Computed values

Q: What does r2SCAN give for BaCu3O4 in Cmmm?
A: The volume is 14.9 Å³ per atom.
In the lab, it shows a volume of 14.80 Å³/atom (diffraction).

Q: What does HSE06 give for Cu3Au-type ScIr3?
A: The volume is 14.9 Å³ per atom.

Task: estimate the HSE06 result for Zr2CoNi in P21/m.
Answer: volume 16.1 Å³ per atom

Task: estimate the HISS result for In2GeTe in I-42d (+0.8% biaxial strain parallel to (001)).
Answer: volume 32.3 Å³ per atom

Task: estimate the PET-OMat-S (machine-learned potential) result for Ru2Al3 in P-3m1.
Answer: volume 15.7 Å³ per atom

Q: What does HSE06 give for NbIr3 in Pm-3m (+2% uniaxial strain along [110])?
A: The volume is 14.8 Å³ per atom.
Experimentally, unstrained NbIr3 (Pm-3m) has a volume of 14.75 Å³/atom (diffraction).

Task: estimate the PBEsol result for HfPd in Cmcm.
Answer: volume 18.1 Å³ per atom

Task: estimate the PET-OMat-S (machine-learned potential) result for PtHgF6 in R-3.
Answer: volume 15.3 Å³ per atom

Task: estimate the PBEsol result for CsHHfF6 in P1 (remark: doubtful).
Answer: volume 19.1 Å³ per atom

Q: What does rMS-RPBEl give for Li2LuBiTe4 in P2/m?
A: The volume is 29.1 Å³ per atom.

Task: estimate the PET-MAD-S 1.6 (machine-learned potential) result for Cs2Li3I5 in C2/m.
Answer: volume 38.9 Å³ per atom

Q: What does r2SCAN+SOC give for Ti3NbAl2 in P-3m1?
A: The volume is 16.6 Å³ per atom.

Q: What does HSE12s give for MgCd2ZnSO3 in Pm (uniaxial strain ε = -0.8% along [010])?
A: The volume is 15.6 Å³ per atom.

Q: What does GFN1-xTB (tight binding) give for Ga5P4Sb in Cm?
A: The volume is 23.6 Å³ per atom.

Q: What does r2SCAN give for Cs2Pd3Se4 in Fmmm?
A: The volume is 29.6 Å³ per atom.

Q: What does HSE06 give for Sc3PtIn2 in P4/mmm?
A: The volume is 21.0 Å³ per atom.

Q: What does MACE-MPA-0 (machine-learned potential) give for Mn2CoIn in P4mm?
A: The volume is 13.8 Å³ per atom.

Task: estimate the r2SCAN+rVV10 result for Pd2PtIn3 in P-3m1.
Answer: volume 17.3 Å³ per atom

Task: estimate the PBEsol result for CuInGeS4 in I-4.
Answer: volume 21.7 Å³ per atom

Q: What does HISS give for NbW3 in P4/mmm?
A: The volume is 16.1 Å³ per atom.

Q: What does LDA give for CaCd3F8 in Pm-3m?
A: The volume is 12.4 Å³ per atom.

Q: What does Stillinger-Weber (force field) give for ordered Hg0.5Cd0.5Se in Cm (under 4 GPa pressure)?
A: The volume is 26.1 Å³ per atom.

Task: estimate the optB88-vdW result for indium bismuthide in P4/nmm.
Answer: volume 32.4 Å³ per atom
As measured, InBi (P4/nmm) has a volume of 29.88 Å³/atom (diffraction).

Task: estimate the r2SCAN+D3(BJ)-ATM result for La3YO4Br2I2 in I4mm.
Answer: volume 23.7 Å³ per atom